Computed values

formula, space group, system, theory, result, observed
V2C, P-3m1, -, PBE, DOS within ~0.2 eV of E_F 0.510 states/eV per atom, -
hcp Y, P63/mmc, -, AM05, DOS within ~0.2 eV of E_F 1.939 states/eV per atom, -
Pb, Fm-3m, -, PBE, DOS within ~0.2 eV of E_F 0.520 states/eV per atom; average band velocity magnitude at E_F 13.60 10⁵ m/s, -
TaNbMo, P3m1, -, PBEsol, DOS within ~0.2 eV of E_F 0.903 states/eV per atom; VRH shear modulus G 64.74 GPa; Young's modulus (Voigt–Reuss–Hill average) 176.7 GPa; C11 307.6 GPa; C12 173.9 GPa; C13 186.1 GPa, -
Pd3Pb, Pm-3m, -, LDA, DOS within ~0.2 eV of E_F 0.311 states/eV per atom; average band velocity magnitude at E_F 2.246 10⁵ m/s; VRH shear modulus G 58.61 GPa; Young's modulus (Voigt–Reuss–Hill average) 158.3 GPa; C11 233.6 GPa; C12 148.8 GPa, -
H-phase Ti2AlN, -, +1.2% biaxial strain parallel to (0001), revPBE, DOS within ~0.2 eV of E_F 0.472 states/eV per atom, -
rock-salt ZrN, Fm-3m, "-3% biaxial strain in the (001) plane, other dimensions held", PBEsol, DOS within ~0.2 eV of E_F 0.305 states/eV per atom; average band velocity magnitude at E_F 10.70 10⁵ m/s; ħω_p (directional average) 9.359 eV; ab-plane unscreened plasma frequency 9.469 eV; Drude ħω_p (c-axis component) 9.136 eV; orientationally averaged ρλ figure of merit 6.284 10⁻¹⁶ Ω m², "ZrN (Fm-3m): plasma energy = 7.66 eV (film, 295 K, Drude-Lorentz fit to published optical spectra), plasma energy = 7.35 eV (film, 295 K, Drude-Lorentz fit to published optical spectra)"
CsCl-type ScRu, -, -, PBEsol, DOS within ~0.2 eV of E_F 0.902 states/eV per atom; average band velocity magnitude at E_F 5.301 10⁵ m/s; VRH shear modulus G 57.44 GPa; Young's modulus (Voigt–Reuss–Hill average) 153.6 GPa; C11 257.2 GPa; C12 106.9 GPa, Young's modulus = 155 GPa (B2)